crystal; symmetry; system; method; remark; result; experiment
Al3Ga2As3Sb2; Imm2; -; HSE06; -; calculated smallest direct gap 1.416 eV; -
Ba4SbP; Cmcm; -; r2SCAN+SOC; doubtful: the cell and its end members may not have kept one structure; energy of mixing from Ba2Sb and Ba2P in the I4/mmm structure 27.14 meV/atom; -
ZnNiLa; P4/nmm; -; optB88-vdW; -; formation energy -0.37 eV/atom; -
Mg3ZnO4; Pmmm; at 16 GPa; PET-MAD-S 1.6 (machine-learned potential); -; volume 8.6 Å³/atom; -
PtTiCu2; Cmmm; -; EAM (force field); "doubtful: it relaxed to a cell whose proportions differ from the given one's by over 8%; without LO-TO splitting"; highest zone-center phonon 322 cm-1; -
rutile iridium dioxide; -; +2% axial strain in the [100] direction; PBEsol; -; "density of states within about 0.2 eV of the Fermi level 0.479 states/eV per atom; Drude plasma energy (mean over directions) 3.934 eV; resistivity times mean free path, ρλ (mean over directions) 11.88 10⁻¹⁶ Ω m²; energy relative to the unstrained cell 1.307 meV/atom; uniaxial stress, positive in tension 2.051 GPa"; -
scandium sesquisulfide (Sc2S3); Immm; -; LDA; -; calculated smallest direct gap 1.473 eV; Sc2S3 (Fddd): band gap = 2.8 eV
ε-SnCu3; Pmmn; under biaxial strain of +1.6% in the (001) plane, other dimensions fixed; r2SCAN+SOC; -; "density of states within about 0.2 eV of the Fermi level 0.261 states/eV per atom; energy relative to the unstrained cell 6.059 meV/atom; mean in-plane stress, positive in tension 4.166 GPa"; -
Al3CuCo2; C2/m; -; PBEsol; -; volume 11.8 Å³/atom; -
Sr2IrZnC; P4/mmm; -; PBEsol; -; calculated band gap 0.00 eV; -
HfY2As3; P-3m1; -; r²SCAN; -; volume 22.7 Å³/atom; -
Mo; Im-3m; +1% uniaxial strain along [110], other dimensions held; HSE06; -; calculated band gap 0.00 eV; unstrained Mo (Im-3m): band gap = 0 eV (a metal, no gap)
GaCsSe2; C2/c; -; HSE06; -; calculated band gap 3.51 eV; -
CaSiAs2; I-42d; -; PBEsol; -; hole mass (harmonic mean over directions) 0.246 m_e; -
W2Y2S9; P-1; -; PBEsol; without LO-TO splitting; highest zone-center phonon 474 cm-1; -
Cd2Hg2S3Se; P3m1; -; TASK; -; electron effective mass 0.12 m_e; -